{"compound": "In4Ga3AlN8", "space_group": "Pm", "method": "DFT-PBE", "minimum distance from Al to its nearest neighbors [angstrom]": 1.896, "longest Al–neighbour distance in the first coordination sphere [angstrom]": 1.968}
{"compound": "WReSe₄", "system": "ultrathin sheet, +1.2% equibiaxial in-plane strain", "method": "DFT-r2SCAN", "mean density of states in a window of roughly ±0.2 eV centred on EF [states/eV per atom]": 0.325, "strain energy per atom [meV per atom]": 3.835, "average in-plane stress (tensile positive) [N/m]": 1.598}
{"compound": "ScIn2AlO6", "space_group": "R3", "system": "at 10 GPa", "method": "DFT-PBEsol", "a-axis lattice constant [angstrom]": 5.210, "cell parameter along the c axis [angstrom]": 13.72, "theoretical density [g/cm^3]": 6.142, "mean nearest-neighbor separation [angstrom]": 1.956, "minimum distance from O to its nearest neighbors [angstrom]": 1.885, "longest O–neighbour distance in the first coordination sphere [angstrom]": 2.244}
{"compound": "GaAlC", "space_group": "F-43m", "method": "optB88-vdW", "mean atomic volume [Å³/atom]": 14.2}
{"compound": "NaInSe2", "space_group": "R-3m", "system": "+1.2% uniaxial strain along [1-100]", "method": "DFT-PBEsol", "mean ε_trans [%]": -0.323}
{"compound": "alpha-wolfram", "system": "biaxially strained by -2% in the (001) plane", "method": "DFT-PBE", "mean atomic volume [Å³/atom]": 15.6, "observed": "unstrained W (Im-3m): volume 15.85 Å³/atom (diffraction)"}
{"compound": "B₂NAs", "space_group": "P-4m2", "system": "biaxially strained by -0.5% in the (110) plane", "method": "rSCAN", "strain energy per atom [meV per atom]": 0.801, "mean in-plane stress (negative in compression) [GPa]": -2.470}
{"compound": "IrIn", "space_group": "Pm-3m", "system": "+3% equibiaxial strain in (001), other strain components zero", "method": "DFT-PBE", "mean nearest-neighbor separation [angstrom]": 2.877, "minimum distance from Ir to its nearest neighbors [angstrom]": 2.877, "longest Ir–neighbour distance in the first coordination sphere [angstrom]": 2.877}
{"compound": "manganese(II) telluride", "space_group": "P6₃/mmc", "system": "at 3 gigapascals", "method": "DFT (LDA)", "remark": "doubtful", "relative enthalpy ΔH (vs. zincblende) [meV per atom]": -483.1}
{"compound": "ordered MoSe₀.₂₅Te₁.₇₅", "space_group": "Pm", "system": "-0.5% [100] uniaxial strain", "method": "PBE+D3(BJ)", "mean atomic volume [Å³/atom]": 23.6}
{"compound": "LiBiHf₂O₆", "space_group": "C2/m", "system": "biaxially strained by +1.6% in the (001) plane", "method": "HSE06@PBE", "theoretical Eg [eV]": 4.41}
{"compound": "spinel zinc rhodate", "method": "DFT-r2SCAN", "mean atomic volume [Å³/atom]": 11.1, "observed": "volume 11.12 Å³/atom (diffraction)"}